## tetragonal Na$_2$ZnSnS$_4$ (space group I$\bar{4}$2m, No. 121)
LDA results
theoretical minimum direct band gap: 1.285 eV
measured: Na2ZnSnS4 (tetragonal, I-4): band gap 3.1 eV

## monoclinic Sn$_2$Te$_5$ (space group C2/m, No. 12)
r²SCANh results
theoretical minimum direct band gap: 1.179 eV

## rhombohedral Ga$_2$Sc$_3$N$_5$ (space group R3m, No. 160)
SCAN0 results
theoretical minimum direct band gap: 4.305 eV

## orthorhombic Al$_3$NPAs (space group Imm2, No. 44), -2% biaxial strain in the (001) plane
r2SCAN results
theoretical minimum direct band gap: 0.549 eV

## hexagonal RbLuO$_2$ (space group P6$_3$/mmc, No. 194)
HSE06 results
theoretical minimum direct band gap: 5.171 eV

## rhombohedral LiScAlBiO$_6$ (space group R3, No. 146), +3% uniaxial strain along [1-100]
DD-r²SCANH results
theoretical minimum direct band gap: 3.420 eV

## vacancy-ordered double perovskite rubidium hexachlorostannate
evGW0@r²SCAN results
theoretical minimum direct band gap: 5.773 eV
measured: optical gap 4.42 eV (powder, diffuse reflectance)

## CsKS2 (space group Imm2)
HSE06 results
theoretical minimum direct band gap: 2.990 eV

## rhombohedral CsNa$_2$InCl$_6$ (space group R3, No. 146)
HSE06 results
theoretical minimum direct band gap: 5.091 eV

## orthorhombic BaTl$_2$Te$_4$ (space group Cccm, No. 66)
HSE06 results
theoretical minimum direct band gap: 0.967 eV

## InNbO4 (space group Pnc2), +1.2% biaxial strain in the (001) plane
HSE06 results
theoretical minimum direct band gap: 4.809 eV

## AgInTe2 (space group I-42d), -0.8% biaxial strain in the (100) plane
evGW0@r²SCAN results
theoretical minimum direct band gap: 0.917 eV
measured: unstrained AgInTe2 (I-42d): smallest direct gap 1.12 eV (300 K, absorption)